DFT results

PBE run on intermetallic Fe6CoPt (P4/mmm), uniaxial [110] strain of -2% finished: net magnetization = 2.28 Bohr magnetons per atom
PET-MAD-S 1.6 (machine-learned potential) run on rock-salt ZrC (Fm-3m), uniaxial [001] strain of +3% (remark: without LO-TO splitting) finished: highest phonon wavenumber at q = 0 (without LO–TO splitting) = 413 cm^-1 [experiment: unstrained ZrC (Fm-3m): zone-centre TO phonon 13 THz (zone-centre optical mode, TO and LO not distinguished)]
LDA run on yttrium niobium selenide YNbSe4 (P-6m2) finished: formation energy per atom = -0.93 eV atom⁻¹
PBEsol run on hexagonal WO3 (P6/mmm) finished: lattice parameter along the a axis = 7.407 Å, c lattice constant = 3.808 Å, calculated density = 6.382 g/cm3, mean NN distance = 1.906 Å, minimum first-shell distance around W = 1.904 Å, maximum first-shell W–neighbour separation r_max = 1.907 Å [experiment: a = 7.298, c = 3.899 Å (diffraction); WO3 (P21/c): density 7.16 g/cm³ (crystalline, approximate)]
r2SCAN run on hafnium niobium oxide Hf3NbO8 (I-42m) (remark: doubtful) finished: mean density of states in a window of roughly ±0.4 eV centred on EF = 0.331 states/eV per atom
PET-OMat-S+D3(BJ) (machine-learned potential) run on alpha-HfNBr, pressurized to 2 GPa finished: cell volume per atom = 19.9 Å^3/atom [experiment: HfNBr (Pmmn) at ambient pressure: volume 21.12 Å³/atom (diffraction)]
PBE+D3 run on tin phosphide SnP (P-3m1) finished: mean density of states in a window of roughly ±0.2 eV centred on EF = 0.211 states/eV per atom, mean carrier speed at the Fermi energy = 4.884 10⁵ m/s
PET-MAD-S 1.6 (machine-learned potential) run on zinc-blende InSb, uniaxial [111] strain of -1% (remark: without LO-TO splitting) finished: highest phonon wavenumber at q = 0 (without LO–TO splitting) = 177 cm^-1 [experiment: unstrained InSb (zinc blende, F-43m): highest zone-centre phonon 180 cm⁻¹ (Raman spectroscopy)]